Calculated properties

[SevenNet-0 (machine-learned potential)] BiCdSrNa (space group F-43m, #216) (remark: without LO-TO splitting): highest phonon wavenumber at q = 0 (without LO–TO splitting) = 109 cm^-1
[PBEsol] Sc2Se3 (space group R-3c) (remark: without LO-TO splitting): highest phonon wavenumber at q = 0 (without LO–TO splitting) = 294 cm^-1
[SevenNet-0 (machine-learned potential)] YLiS2 (space group P-3m1, #164) (remark: without LO-TO splitting): highest phonon wavenumber at q = 0 (without LO–TO splitting) = 327 cm^-1
[PBEsol] Cu2CaSiO4 (space group I-42m, #121) (remark: without LO-TO splitting): highest phonon wavenumber at q = 0 (without LO–TO splitting) = 857 cm^-1
[PET-OMat-S (machine-learned potential)] Ca2La4CoNi3 (space group Cm), -2% biaxial strain in the (001) plane (remark: without LO-TO splitting): highest phonon wavenumber at q = 0 (without LO–TO splitting) = 173 cm^-1
[r²SCAN] Ti3Zn (space group P63/mmc) (remark: without LO-TO splitting): highest phonon wavenumber at q = 0 (without LO–TO splitting) = 289 cm^-1
[PET-OMAD-S (machine-learned potential)] AlLiTe2 (space group P-3m1, #164) (remark: without LO-TO splitting): highest phonon wavenumber at q = 0 (without LO–TO splitting) = 328 cm^-1
[WC] AuK2H (space group R-3m, #166) (remark: without LO-TO splitting): highest phonon wavenumber at q = 0 (without LO–TO splitting) = 563 cm^-1
[r²SCAN+D3(BJ)-ATM] MoMgO4 (space group C2/c, #15) (remark: without LO-TO splitting): highest phonon wavenumber at q = 0 (without LO–TO splitting) = 887 cm^-1
[PBEsol] Mo2LaSi2C (space group P4/mmm, #123) (remark: without LO-TO splitting): highest phonon wavenumber at q = 0 (without LO–TO splitting) = 551 cm^-1
[SevenNet-l3i5 (machine-learned potential)] AlNi2AgO4 (space group I-42m, #121), (110)-plane biaxial strain: -1.2% (remark: doubtful: the cells may differ in a second way, such as a distortion that only some of them made, so their differences needn't come from the stated change; without LO-TO splitting): highest phonon wavenumber at q = 0 (without LO–TO splitting) = 668 cm^-1
[MACE-MPA-0 (machine-learned potential)] TaNbRuCu (space group P2/m) (remark: without LO-TO splitting): highest phonon wavenumber at q = 0 (without LO–TO splitting) = 191 cm^-1
[HSE06] CuRh2Mo (space group Pmmm, #47) (remark: without LO-TO splitting): highest phonon wavenumber at q = 0 (without LO–TO splitting) = 234 cm^-1
[HSE06] MgCsRbBrCl3 (space group I4mm, #107), (001)-plane biaxial strain: +3% (remark: without LO-TO splitting): highest phonon wavenumber at q = 0 (without LO–TO splitting) = 287 cm^-1
[SevenNet-l3i5 (machine-learned potential)] Sc2Si (space group P6_3/mmc, #194) (remark: without LO-TO splitting): highest phonon wavenumber at q = 0 (without LO–TO splitting) = 315 cm^-1
[r²SCAN+rVV10] BP (space group P-6m2, #187), under uniaxial strain of -3% in the [1-100] direction (remark: without LO-TO splitting): highest phonon wavenumber at q = 0 (without LO–TO splitting) = 1036 cm^-1 [measured: unstrained BP (zinc blende, F-43m): highest zone-centre phonon = 794 cm⁻¹ (300 K, Raman scattering)]